Simulation summary

formula, space group, case, theory, remark, result, experiment
La2W2O9, "P-1, #2", "substitutional yttrium impurity at the lanthanum site (site 1 of 2), 1 in 4", r2SCAN, -, calculated widest gap in the density of states around EF 3.359 eV; calculated E_LUMO − E_HOMO 3.359 eV, -
Cs3Y3Zn3BiSe8, Cm, middle pair, HSE06, -, calculated widest gap in the density of states around EF 1.871 eV; calculated E_LUMO − E_HOMO 0.042 eV, -
15R-ZnS, R3m, -, PBE0, -, calculated widest gap in the density of states around EF 4.145 eV; calculated E_LUMO − E_HOMO 4.145 eV, "ZnS (sphalerite, F-43m): band gap 3.6 eV (at Γ)"
MgAl2O4, "I41/amd, #141", "substitutional tungsten impurity at the magnesium site, 1 in 4", mTASK, -, calculated widest gap in the density of states around EF 3.728 eV; calculated E_LUMO − E_HOMO 0.000 eV, -
chalcopyrite MgSiP2, "I-42d, #122", "substitutional rhenium impurity at the magnesium site, 1 in 16", DD-r²SCANH, doubtful, calculated widest gap in the density of states around EF 0.802 eV; calculated E_LUMO − E_HOMO 0.802 eV, undoped MgSiP2 (I-42d): band gap 2.2 eV
Mg2Si, "Fm-3m, #225", "substitutional sulfur impurity at the silicon site, 1 in 16", r2SCAN, "doubtful: the moment doesn't fit the electron count, so bands are partly filled on this k-mesh", calculated widest gap in the density of states around EF 0.267 eV; calculated E_LUMO − E_HOMO 0.000 eV, undoped Mg2Si (Fm-3m): band gap 0.77 eV (extrapolated to 0 K)
Sr3GeO5, "I4/mcm, #140", "substitutional indium impurity at the germanium site, 1 in 4", HSEsol, -, calculated widest gap in the density of states around EF 3.791 eV; calculated E_LUMO − E_HOMO 0.000 eV; total spin moment ms of the cell 1 μB; maximum spin magnetic moment on a single atom 0.248 μB, -
LiNbO3, "Pm, #6", "substitutional hafnium impurity at the niobium site, 1 in 6", revM06, doubtful, calculated widest gap in the density of states around EF 4.375 eV, "undoped LiNbO3 (R3c): optical gap 3.81 eV (powder, direct allowed Tauc fit, UV-Visible Tauc plot)"
Al5NP4, "I-4, #82", "neutral vacancy on the aluminum sublattice (next to 4 P), 30-atom cell", GW (G₀W₀@r²SCAN), -, calculated widest gap in the density of states around EF 0.946 eV; calculated E_LUMO − E_HOMO 0.946 eV, -
GaAl2As2Sb, "Imm2, #44", "neutral aluminum antisite on the antimony site, 30-atom cell", HSE06, -, calculated widest gap in the density of states around EF 0.744 eV; calculated E_LUMO − E_HOMO 0.000 eV, -
BaSe3, "Pc, #7", "neutral vacancy on the selenium sublattice (site 1 of 3), 32-atom cell", PBE0, -, calculated widest gap in the density of states around EF 2.228 eV; calculated E_LUMO − E_HOMO 2.228 eV, "undoped BaSe3 (P-421m): band gap 1.6 eV (powder, optical absorption edge)"
Ca2HgBr6, "C2/m, #12", "neutral vacancy on the bromine sublattice (next to 2 Ca and 1 Hg), 27-atom cell", RS-DDH, doubtful, calculated widest gap in the density of states around EF 1.623 eV; calculated E_LUMO − E_HOMO 1.623 eV; total spin moment ms of the cell 1 μB; maximum spin magnetic moment on a single atom 0.365 μB, -
RbLiCrO4, "P63, #173", -, GW (G₀W₀@HSE06), -, calculated widest gap in the density of states around EF 6.378 eV; calculated E_LUMO − E_HOMO 6.378 eV, -
KNaPH, P3m1, "Ba substituting for K, 1 in 18", r²SCAN+rVV10, -, calculated widest gap in the density of states around EF 1.502 eV; calculated E_LUMO − E_HOMO 0.000 eV, -
2H-WS2, P63/mmc, -, HSE06+D3(BJ), -, calculated widest gap in the density of states around EF 1.292 eV; calculated E_LUMO − E_HOMO 1.292 eV, "band gap 1.35 eV (2H, single crystal, 300 K, indirect, optical absorption)"
LiCa2TcH6, "Fm-3m, #225", -, HSE06, -, calculated widest gap in the density of states around EF 3.358 eV; calculated E_LUMO − E_HOMO 3.358 eV, -
InAl3P2As2, Cm, "Sb substituting for P (next to 3 Al and 1 In), 1 in 8", HSE06, -, calculated widest gap in the density of states around EF 2.097 eV; calculated E_LUMO − E_HOMO 2.097 eV, -
Cd4Al6O12S, "I-43m, #217", "neutral aluminum antisite on the cadmium site, 46-atom cell", r2SCAN, -, calculated widest gap in the density of states around EF 3.120 eV; calculated E_LUMO − E_HOMO 0.000 eV, -
CuMoO4-III, -, "substitutional arsenic impurity at the oxygen site (next to 1 Mo), 1 in 16", r2SCAN, not the ground state, calculated widest gap in the density of states around EF 0.253 eV; calculated E_LUMO − E_HOMO 0.000 eV, -
SnGe3O8, Pmmm, "P substituting for O (site 3 of 4), 1 in 32", HSE06, -, calculated widest gap in the density of states around EF 1.224 eV; calculated E_LUMO − E_HOMO 0.000 eV, -
rock-salt CdS, Fm-3m, "Lu substituting for Cd, 3.7% Lu", HSE06, -, calculated widest gap in the density of states around EF 1.300 eV; calculated E_LUMO − E_HOMO 0.000 eV, undoped CdS (P63mc): band gap 2.4 eV (bulk)
Ga5AlAs4Sb2, "Pmm2, #25", "neutral vacancy on the arsenic sublattice (site 2 of 4), 24-atom cell", DD-r²SCANH, -, calculated widest gap in the density of states around EF 0.216 eV; calculated E_LUMO − E_HOMO 0.000 eV, -
cuprite Cu2O, -, "substitutional tellurium impurity at the copper site, 1 in 16", HSE06, -, calculated widest gap in the density of states around EF 1.230 eV; calculated E_LUMO − E_HOMO 0.000 eV, "undoped Cu2O (cuprite, Pn-3m): band gap 2.1 eV"
Zr2TiGeO8, "P2, #3", "substitutional bismuth impurity at the germanium site, 1 in 4", RS-DDH, -, calculated widest gap in the density of states around EF 1.823 eV; calculated E_LUMO − E_HOMO 1.604 eV; total spin moment ms of the cell 1 μB; maximum spin magnetic moment on a single atom 0.168 μB, -
TiSn4S2Se8, "P3m1, #156", "neutral vacancy on the sulfur sublattice (site 1 of 2), 45-atom cell", HSE06+D3, -, calculated widest gap in the density of states around EF 0.792 eV; calculated E_LUMO − E_HOMO 0.792 eV, -
NaBiZr2O6, "R3, #146", "substitutional nitrogen impurity at the oxygen site (4-fold site), 1 in 18", N12, doubtful, calculated widest gap in the density of states around EF 2.082 eV, -
NaSrBO3, "P21/c, #14", -, HSE06, -, calculated widest gap in the density of states around EF 5.673 eV; calculated E_LUMO − E_HOMO 5.673 eV, -
Ba2Ag2S2Se, "P-1, #2", "substitutional tellurium impurity at the sulfur site, 1 in 10", M08-SO, -, calculated widest gap in the density of states around EF 3.761 eV; calculated E_LUMO − E_HOMO 3.761 eV, -
ordered Mg0.125Zn0.875S0.625Se0.375, "Cm, #8", -, LDA, -, calculated widest gap in the density of states around EF 1.558 eV; calculated E_LUMO − E_HOMO 1.558 eV, -
ordered W0.5Mo0.5S1.25Te0.75, "Pm, #6", -, optB88-vdW, -, calculated widest gap in the density of states around EF 0.519 eV; calculated E_LUMO − E_HOMO 0.519 eV, -
Bi2InS4I, "C2/m, #12", -, HSE06, -, calculated widest gap in the density of states around EF 2.035 eV; calculated E_LUMO − E_HOMO 2.035 eV, -
open-framework Si (Si24), "Cmcm, #63", "substitutional zinc impurity (site 1 of 3), 1 in 60", TM, "doubtful: the moment doesn't fit the electron count, so bands are partly filled on this k-mesh", calculated widest gap in the density of states around EF 0.254 eV; calculated E_LUMO − E_HOMO 0.000 eV, "undoped Si (Cmcm): band gap 1.29 eV (powder, optical absorption edge)"